1. Sc2O3 (space group P63mc), at p = 12 GPa: B1WC calculated bandgap energy 2.97 eV [observed: Sc2O3 (Ia-3) at ambient pressure: band gap = 6.3 eV]
2. Ag7Ru (space group I4/mmm): MACE-MPA-0 (machine-learned potential) Debye temperature Θ_D from the average sound velocity 240.4 K
3. ordered InP0.5As0.5 (space group P3m1): LDA bulk elastic modulus 66 GPa
4. WSTe (space group P3m1): HSE calculated bandgap energy 0.00 eV
5. MgGeAl2In2Te8 (space group Cm): MS-B86bl (remark: doubtful: it includes the strain energy of another functional's geometry) heat of formation -0.32 eV/atom
6. NbV2Se4Te2 (space group P3m1), spins alternating (11-20) planes: rev-vdW-DF2 DOS near E_F (about ±0.4 eV) 0.844 states/eV per atom, largest single-site spin moment (m_max) 0.318 μ_B, energy difference E − E_FM (reference initialized as FM) -8.69 meV per V atom
7. Ge2Si7C3 (space group Cm): N12 (remark: doubtful: it includes the strain energy of another functional's geometry) heat of formation 0.27 eV/atom
8. Np (space group P4/nmm), (001)-plane biaxial strain: +3.6%: r²SCAN lowest q = 0 optical phonon frequency ν_opt (minus sign if imaginary) 50.67 cm^-1
9. AlRuBi2O6 (space group R-3), (0001)-plane biaxial strain: +1%: r²SCAN DOS near E_F (about ±0.2 eV) 0.422 states/eV per atom, spin polarization near the Fermi level -99.95 %, largest single-site spin moment (m_max) 0.756 μ_B, elastic strain energy 2.719 meV per atom, average of the two in-plane principal stresses (tension taken as positive) 3.970 GPa
10. Zn4HgMg3Se8 (space group P3m1): PET-MAD-S 1.6 (machine-learned potential) volume 24.9 Å3/atom
11. NiAs-type PtSn (space group P63/mmc), +2.4% shear strain between [11-20] and [1-100]: MS-PBEl DOS near E_F (about ±0.2 eV) 0.350 states/eV per atom, average v_F 10.08 10⁵ m/s, elastic strain energy 0.372 meV per atom, τ 0.504 GPa
12. Ge3Cl4Br2 (space group P-3m1): rev-vdW-DF2 (remark: doubtful) hole conductivity effective mass (directional harmonic mean) 1.242 mₑ